Simulation summary

Q: What does PBEsol give for NiCrSi (Pnma)?
A: The formation enthalpy is -0.41 eV per atom.

Q: What does r2SCAN+rVV10 give for HfNiS$_3$ (P2$_1$/m)?
A: The formation enthalpy is -1.27 eV per atom.

Task: estimate the r²SCAN result for Al$_2$AuCr (R3m).
Answer: formation enthalpy -0.34 eV per atom

Task: estimate the r²SCAN result for monoclinic barium strontium indium selenide BaSrIn2Se5 (P21/c).
Answer: formation enthalpy -1.48 eV per atom

Q: What does r²SCAN give for Ga5Si (P2/m)?
A: The formation enthalpy is 0.04 eV per atom.

Task: estimate the r²SCAN result for Sn$_3$PtTa$_2$ (I4/mmm).
Answer: formation enthalpy -0.08 eV per atom

Q: What does r²SCAN give for Sn$_8$Ca (P$\bar{3}$m1)?
A: The formation enthalpy is -0.14 eV per atom.

Q: What does r²SCAN give for Ru$_4$FeSi (P$\bar{6}$m2)?
A: The formation enthalpy is -0.03 eV per atom.

Q: What does r2SCAN+rVV10 give for InSb (indium(III) antimonide) (Pa$\bar{3}$)?
A: The formation enthalpy is -0.13 eV per atom.
Experimentally, InSb (F-43m) has a formation enthalpy of -34.1 kJ/mol (298 K, tin solution calorimetry).

Q: What does r²SCAN give for orthorhombic permanganate of potash (KMnO4) (Pnma)?
A: The formation enthalpy is -1.56 eV per atom.
Experiment gives it a formation enthalpy of -837.2 kJ/mol (298.15 K).

Q: What does r²SCAN give for Mn$_7$C (R$\bar{3}$)?
A: The formation enthalpy is 0.01 eV per atom.

Q: What does r2SCAN+U give for CoRbO$_2$ (C2/c)?
A: The formation enthalpy is -1.37 eV per atom.

Q: What does r²SCAN give for Y$_2$SrTe$_4$ (C2/m)?
A: The formation enthalpy is -1.80 eV per atom.

Q: What does r²SCAN give for Ti$_4$Ni$_2$La$_3$Ca$_5$N$_{12}$ (Amm2)?
A: The formation enthalpy is -1.43 eV per atom.

Task: estimate the r2SCAN+rVV10 result for MnAs$_2$Te$_4$ (R$\bar{3}$m).
Answer: formation enthalpy -0.12 eV per atom

Task: estimate the r2SCAN+rVV10 result for WBi3 (P3m1).
Answer: formation enthalpy 0.05 eV per atom

Q: What does r2SCAN+rVV10 give for Ga2SbAs3 (P3m1)?
A: The formation enthalpy is -0.26 eV per atom.

Q: What does HSE06 give for MgAl2SiN4 (Pmn21)?
A: The formation enthalpy is -1.38 eV per atom.

Q: What does r2SCAN+U give for Cu$_5$La$_5$O$_{13}$ (P4/m)?
A: The formation enthalpy is -2.40 eV per atom.

Task: estimate the r²SCAN result for In$_2$FeSi (P4/nmm).
Answer: formation enthalpy -0.06 eV per atom

Task: estimate the r²SCAN result for KLaTaMoO6 (F-43m).
Answer: formation enthalpy -2.83 eV per atom

Task: estimate the r²SCAN result for Ba2Ca3O5 (C2/m).
Answer: formation enthalpy -3.00 eV per atom

Q: What does r²SCAN give for FeVO3 (Pna21)?
A: The formation enthalpy is -2.16 eV per atom.

Task: estimate the r²SCAN result for HfCuCsS$_3$ (Cmcm).
Answer: formation enthalpy -1.49 eV per atom

Q: What does r2SCAN+U give for B-vanadium(V) oxide (C2/c)?
A: The formation enthalpy is -2.25 eV per atom.
When V2O5 (Pmmn) is measured, the formation enthalpy is -1552 kJ/mol (298 K).

Task: estimate the r2SCAN+U+rVV10 result for MnRuO3(SO4) (P-1).
Answer: formation enthalpy -1.41 eV per atom

Q: What does r2SCAN+rVV10 give for CuAuGeSe3 (P-1)?
A: The formation enthalpy is -0.17 eV per atom.

Task: estimate the r²SCAN result for GaPd$_6$Ni (P4/mmm).
Answer: formation enthalpy -0.20 eV per atom

Task: estimate the r2SCAN+rVV10 result for Bi$_2$ZnZr (Pmmn).
Answer: formation enthalpy -0.27 eV per atom

Task: estimate the r²SCAN result for MoSrSiO$_6$ (P2/c).
Answer: formation enthalpy -2.79 eV per atom

Q: What does vdW-DF3-opt2 give for Ge2SbTe2 (R-3m)?
A: The formation enthalpy is -0.06 eV per atom.

Task: estimate the r2SCAN0 result for MgO (magnesia).
Answer: formation enthalpy -3.02 eV per atom
In the lab, it shows a formation enthalpy of -601.7 kJ/mol (NaCl type, 298 K).